Formula	Space group	Case	Functional	Remark	Result	measured
V_O defect in amorphous InGaZnO₄ generated with a cooling rate of 3 K/ps	-	168-atom sample no. 5	r2SCAN + transition-state theory	a learned potential made the glass; not checked against measurements	base-10 logarithm of the defect diffusivity in cm²/s at 100 °C in the +2 charge state -22.8; base-10 logarithm of the defect diffusivity in cm²/s at 200 °C in the +2 charge state -18.1; base-10 logarithm of the defect diffusivity in cm²/s at 300 °C in the +2 charge state -15.1; base-10 logarithm of the defect diffusivity in cm²/s at 400 °C in the +2 charge state -13.0	-
isolated slab with 5 metal-atom layers built from bulk P21/c ZrO₂ in the (111) orientation	-	with 1 NH3 taken up on each face per 49 Å² cell	r2SCAN+rVV10	not checked against measurements	average bond distance in metal layer 1 counting inward from the surface (mean of top and bottom) 2.131 angstrom; average bond distance in metal layer 2 counting inward from the surface (mean of top and bottom) 2.139 angstrom; average bond distance in metal layer 3 counting inward from the surface (mean of top and bottom) 2.141 angstrom	-
Ge4Se3S	P-1	interstitial Al, an ordered alloy	DD-RSH-CAM	a lower state may be missing; this method missed its lab check	(3+/+) transition level above the valence band 0.46 eV; (3+/+) transition level below the conduction band 0.95 eV	-
CrB-type niobium monoboride	-	-	RPBE	-	length of lattice vector a 3.3194 angstrom; b lattice parameter 8.7967 angstrom; c-axis lattice parameter 3.1857 angstrom	a = 3.297, b = 8.722, c = 3.165 Å (on the paper's own axes)
non-polar orthorhombic (Pbcn) HfO₂ with W on 6.25% of the cation sites and charge-compensating vacancies on 3.12% of the cation sites	-	stress-free, one quasi-random Hf29W2O64 cell	HSE06 on r2SCAN+rVV10 geometries	not checked against measurements	calculated VBM–CBM gap (counting any defect levels) 4.41 eV	-
N-doped amorphous In-Ga-O (one N_O, In:Ga = 1:5)	-	at an O site originally bonded to Ga at 1.89 Å, Ga at 1.93 Å, Ga at 2.06 Å, Ga at 2.28 Å	HISS	a learned potential made the glass; not checked against measurements, and a related check on crystals missed; one site in one model; includes a lasting rearrangement of the glass	(+/−) transition level below the conduction band 1.88 eV; (+/−) transition level above the valence band 2.29 eV	-
Ti3SiC2	P63/mmc	Al on Si's site	RPBE on r2SCAN geometries	not checked against measurements	Al impurity formation energy, referenced to bulk Al and bulk Si 0.27 eV	-
TiCl₄* + Al* → TiCl₃* + AlCl* on Al-terminated Al₃Ti(110)	-	-	optB88-vdW//rev-vdW-DF2	the same calculation in rev-vdW-DF2 missed its lab check	activation energy relative to the separately adsorbed reactants 0.76 eV	-
isolated slab with 8 metal-atom layers built from bulk P21/c HfO₂ in the (110) orientation	-	with 2 × (O replaced by 2 F) on each face per 38 Å² cell	r2SCAN+rVV10	not checked against measurements	average bond distance in metal layer 1 counting inward from the surface (mean of top and bottom) 2.046 angstrom; average bond distance in metal layer 2 counting inward from the surface (mean of top and bottom) 2.116 angstrom; average bond distance in metal layer 3 counting inward from the surface (mean of top and bottom) 2.128 angstrom; average bond distance in metal layer 4 counting inward from the surface (mean of top and bottom) 2.127 angstrom	-
polar orthorhombic (Pca21) ZrO2 with Si on 6.25% of the cation sites	-	(111) film at -2% biaxial strain, one quasi-random Zr30Si2O64 cell, lowest unconstrained path found for polarization reversal in 32 formula units	DFT (r2SCAN)	not checked against measurements; the polar phase is strongly distorted; may be too low	barrier height for polarization switching 64.5 meV per formula unit	-
amorphous Al₂O₃ with 7.2 OH per 100 Å² of surface	-	reaction O-H* + MoF6 → O-MoF5* + HF at a full inhibitor layer of ethanol (bound by EtOH + OH* → C2H5O* + H2O; 5.4 per nm²), 1.11 nm² cell, gas at 10 Pa	transition-state theory on rev-vdW-DF2//r2SCAN+rVV10	not checked against measurements; from a constrained structure, not a true saddle; one patch of a glass that a learned potential made; the slab has a lower form; with estimated vibrations	log10 of the forward rate constant from the adsorbed state (s⁻¹) at 400 °C 8.8	-
tungsten(IV) chloride (WCl₄)	C2/m, No. 12	-	rev-vdW-DF2	has imaginary modes; on a k-mesh that can miss the band edges	calculated VBM–CBM gap 0.18 eV	-
near-interface H interstitial in the o-Hf₀.₅Zr₀.₅O₂(100)/a-SiO₂ stack	-	2.8 Å into the amorphous SiO2 from interface 2, bonded to 1 O at charge +1, bonded to 1 Si + 1 Zr at charge -1	hybrid DFT (HSE06)	one site in one model; its depth differs with its charge	net spin magnetic moment in charge state +1 0.00 μB; distance from the H atom to its nearest bonded neighbor, O, in the +1 charge state 0.973 angstrom; IAO charge of the H atom, charge state +1 0.40 e	-
In-Ga-Zn oxide (amorphous, 5:1:6 metal atomic ratio)	-	O atom (bonded to 3 In and 1 Zn at 2.06 to 2.27 Å), defect-free, quenched sample 1	DFT (r2SCAN)	such values missed their lab check; a learned potential made the glass	¹⁷O quadrupole coupling constant (C_Q) -1.05 MHz; η_Q 0.44	-
clean Mo(110) surface	-	reaction CF3COOH → C2OF3* + O* + H* (in which further bonds part too), 1.12 nm² cell	r2SCAN+rVV10	-	d_TS(O–H) of the bond cleaved in the reaction 1.26 angstrom; lower bound on the saddle-point imaginary frequency 1406 cm^-1; zero-point correction to the TS energy referenced to the separated reactants -0.22 eV	-
gas-phase reaction HN(CH3)2 + Si(NH2)4 → NH3 + Si(NH2)3(N(CH3)2)	-	second reactant: a molecular model of an amino group; surface modeled: silicon nitride	transition-state theory with Eckart tunneling on CCSD(T)//ωB97X-D3(BJ)	not checked against measurements; part of the path wasn't followed, so the barrier may be higher	log10 of the high-pressure-limit rate constant (cm³ molecule⁻¹ s⁻¹) at 100 °C -29.4; log10 of the high-pressure-limit rate constant (cm³ molecule⁻¹ s⁻¹) at 200 °C -26.5; log10 of the high-pressure-limit rate constant (cm³ molecule⁻¹ s⁻¹) at 300 °C -24.5; log10 of the high-pressure-limit rate constant (cm³ molecule⁻¹ s⁻¹) at 400 °C -23.1	-